Crystal & Space group & System & Functional & Remark & Result & measured \\
\hline
MgTiTa$_{2}$O$_{8}$ & P2 & - & MACE-MPA-0 (machine-learned potential) & - & VRH shear modulus G 74.44 GPa; Young's modulus E in the Hill approximation 192.7 GPa; VRH Poisson's ratio 0.295; longitudinal acoustic velocity (polycrystalline average) 6.115 km s⁻¹; transverse sound velocity v$_{t}$ of the polycrystalline aggregate 3.300 km s⁻¹; Debye temperature from elastic wave velocities 487.6 K & - \\
HfTiO$_{4}$ & Pc & +1% biaxial strain in the (001) plane, other dimensions held & DFT (PBE) & - & strain energy E$_{s}$ 2.879 meV/atom; avg. in-plane stress (+ = tension) 4.566 GPa & - \\
Cd$_{5}$ZnTe$_{6}$ & P3m1 & +2.25% biaxial strain in the (11-20) plane & bond-order (force field) & - & strain energy E$_{s}$ 6.888 meV/atom; avg. in-plane stress (+ = tension) 1.478 GPa & - \\
Sc2Pd2Pb & P4/mbm & - & PET-OMat-S (machine-learned potential) & without LO-TO splitting & highest-frequency Γ mode without LO–TO splitting 224 cm^-1 & - \\
Li$_{2}$PdO$_{2}$ & C2/m & - & MACE-MPA-0 (machine-learned potential) & - & atomic volume 10.8 A^3/atom & Li2PdO2 (Immm): volume 10.41 Å³/atom (diffraction) \\
NiAl$_{2}$ & I4/mmm & - & DFT-LDA & - & density of states within about 0.2 eV of the Fermi energy 0.252 states/eV per atom; ⟨v$_{F}$⟩ 8.126 10⁵ m/s & - \\
BaSrSnTiO$_{6}$ & Pmmm & +1.5% uniaxial strain along [001] & DFT (PBEsol) & - & lattice constant a 4.015 Å; cell length b 5.649 Å; unit-cell edge length c 5.776 Å; density 6.179 g/cm³; ⟨d$_{NN}$⟩ 2.150 Å; shortest Sr–X distance (X in the first shell) 2.822 Å & - \\
Ti2NbVSi8 & C222 & - & PET-MAD-S 1.6 (machine-learned potential) & - & VRH shear modulus G 128.2 GPa; Young's modulus E in the Hill approximation 298.5 GPa; VRH Poisson's ratio 0.164; longitudinal acoustic velocity (polycrystalline average) 8.234 km s⁻¹; transverse sound velocity v$_{t}$ of the polycrystalline aggregate 5.219 km s⁻¹; Debye temperature from elastic wave velocities 715.1 K & - \\
MgScSe$_{2}$I & I-4m2 & - & DFT-LDA & doubtful & electron effective mass 0.63 m_0 & - \\
Sn$_{2}$SSe & P2$_{1}$/m & - & TASK & - & hole effective mass (harmonic mean over directions) 0.268 m_0 & - \\
Sr2RuSnO6 & P4/mmm & at 5 GPa & WC & - & density of states within about 0.2 eV of the Fermi energy 0.455 states/eV per atom; spin polarization near the Fermi level -6.75 %; highest spin moment of any atom 0.328 Bohr magnetons & - \\
LiBiTeO$_{6}$ & Imma & +1.5% biaxial strain in the (001) plane & PET-OMat-S+D3(BJ) (machine-learned potential) & - & atomic volume 16.1 A^3/atom & - \\